## In4AlAs5 [Cm], -1.5% biaxial strain parallel to (100)
HSE results
computed bandgap energy: 0.9 eV

## Sr2CuO2I [R-3m], -2.4% biaxial strain parallel to (0001)
sX-LDA results
computed bandgap energy: 3.5 eV

## Pt5Cu [P-62m], +3.6% shear strain between [0001] and [1-100]
HSEsol results
computed bandgap energy: 0.0 eV

## calcium tungstate (CaWO4) [I4_1/a], uniaxial strain ε = -3% along [001]
evGW0@r2SCAN results
computed bandgap energy: 6.5 eV

## CuNb13O33 [C2/m]
HSE results
computed bandgap energy: 2.1 eV

## Ni5Sn [R32], spin-unpolarized
AM05 results
computed bandgap energy: 0.0 eV

## C12F8N4S2 [C2/m], at 3 GPa
HSE06+D3(BJ) results
computed bandgap energy: 0.6 eV

## C10H6N2O4 [P-1], at 1.5 GPa
r2SCAN+D3(BJ) results
computed bandgap energy: 2.1 eV

## A15 Nb3Pt [Pm-3n]
DFT-LDA results
computed bandgap energy: 0.0 eV
experiment: band gap 0 eV (A15, a metal, no gap)

## NiPt3O8 [P-3m1], +2.25% biaxial strain parallel to (0001)
HSE results
computed bandgap energy: 1.9 eV

## B-tantalum pentoxide
HSE results
computed bandgap energy: 4.6 eV
experiment: Ta2O5 (phase not stated): band gap 4.0 eV (n-type)

## NaLaTi2O6 [P4/mmm], +0.8% uniaxial strain along [110]
r²SCAN results
computed bandgap energy: 2.4 eV

## La2PdAl [P4/mmm]
HSE results
computed bandgap energy: 0.0 eV

## B1 potassium fluoride
GGA-PBEsol results
computed bandgap energy: 6.2 eV
experiment: band gap 10.8 eV (rock salt, mostly low-temperature values)

## tantalum (Ta) [Im-3m], under +2.25% shear between [001] and [110]
DFT-LDA results
computed bandgap energy: 0.0 eV
experiment: unstrained Ta (Im-3m): band gap 0 eV (a metal, no gap)

## Na6Si2O7 [C2/m]
GW (G0W0 from r2SCAN) results
computed bandgap energy: 5.1 eV

## silver(II) hexafluoroantimonate (AgSb2F12) [P-1]
r2SCAN+D3(BJ) results
computed bandgap energy: 0.0 eV

## aluminum diboride (AlB2) [P6/mmm], uniaxial strain ε = +1% along [1-100]
HSE results
computed bandgap energy: 0.0 eV

## C3H12AlN [R3m], +3.6% biaxial strain parallel to (11-20)
r2SCAN+D3(BJ) results
computed bandgap energy: 5.8 eV

## NaLi2MoO4 [P-42c]
HSE results
computed bandgap energy: 2.2 eV

## Hf6ZrTiN2 [P4/mmm], P4/mmm ordered phase, 33% dissimilar pairs
r²SCAN results
computed bandgap energy: 0.0 eV

## In2PbMnCl6 [R-3]
r2SCANh results
computed bandgap energy: 3.4 eV

## Ag [Im-3m], +3.6% uniaxial strain along [001], other dimensions held
HSE12s results
computed bandgap energy: 0.0 eV
experiment: unstrained Ag (Fm-3m): band gap 0 eV (a metal, no gap)

## Al8PAs5Sb2 [R3m], -0.5% biaxial strain parallel to (11-20)
HSE results
computed bandgap energy: 1.1 eV